[WC] Li6CoMnN4 in #23 (remark: doubtful): D(E) averaged from about 0.4 eV below to about 0.4 eV above E_F = 0.407 states/eV per atom, shear modulus (VRH average) = 72.70 GPa, Young's modulus (Voigt–Reuss–Hill average) = 178.9 GPa, Voigt-Reuss-Hill Poisson ratio ν_VRH = 0.231, longitudinal sound speed in the polycrystalline material = 7.913 km/s, transverse wave speed c_T in a polycrystalline solid = 4.682 km/s
[GGA-PBE] β-silicon carbide, ε_biax = -3% in the (001) plane, all other strains zero (remark: without LO-TO splitting): highest Γ-point phonon frequency = 835 cm-1; vs experiment: unstrained SiC (3C (zinc blende), F-43m): highest zone-centre phonon = 797.5 cm⁻¹ (292 K, FTIR reflectance)
[LAK] PbSiGeC in #160, same cell size and shape as SnSiGeC: electronic DOS g(E_F) = 0.029 states/eV per atom
[rev-vdW-DF2] Sn2Ta4C3Ge3 in #156: volume = 18.3 Å³/atom
[GGA-PBE] AgTl in #123: volume = 23.8 Å³/atom
[PBEsol+U] CaTi2O4 in #63, uniaxially strained by +1.6% along [010]: D(E) averaged from about 0.4 eV below to about 0.4 eV above E_F = 0.381 states/eV per atom
[GGA-PBEsol] K4ZnP2 in #166: lattice parameter a = 5.580 Å, lattice parameter c = 25.94 Å, crystallographic density D_x = 2.021 g/cm³, avg. NN distance r_NN = 2.811 Å; vs experiment: a = 5.664 Å (single crystal, single-crystal X-ray diffraction)
[GGA-PBEsol] Cu3In in #164, same cell size and shape as Ag3In: avg. NN distance r_NN = 2.678 Å, average distance from the Cu site to its 12 nearest neighbors = 2.902 Å
[HSE] tetragonal perovskite barium titanate, P = 5 GPa: theoretical E_g^dir = 3.641 eV; vs experiment: BaTiO3 (tetragonal, P4mm) at ambient pressure: smallest direct gap = 3.05 eV (single crystal, 298 K, from k^2 extrapolation, optical absorption edge)
[PET-OMat-S (machine-learned potential)] Ga4Sb3As in #38, P = 1.5 GPa: volume = 27.6 Å³/atom
[SCAN] BaPt5 in P6/mmm, +1.5% biaxial strain in the (0001) plane, other dimensions held: D(E) averaged from about 0.2 eV below to about 0.2 eV above E_F = 0.538 states/eV per atom
[PBE0@PBE] SeO2 in P41212: theoretical band gap E_g = 4.34 eV
[GGA-PBE] Ir2Pd in #139: volume = 14.8 Å³/atom
[GFN1-xTB (tight binding)] body-centered cubic niobium: volume = 19.1 Å³/atom; vs experiment: volume = 18.56 Å³/atom (diffraction)
[r²SCAN] NaBiSn2O6 in P4mm, on the lattice of NaBiTi2O6 (remark: doubtful: it relaxed to a cell whose proportions differ from the given one's by over 8%): hole effective mass (harmonic mean over directions) = 1.426 m_0
[PET-MAD-S 1.6 (machine-learned potential)] KCdSb in #129, under biaxial strain of -1% in the (001) plane: volume = 31.6 Å³/atom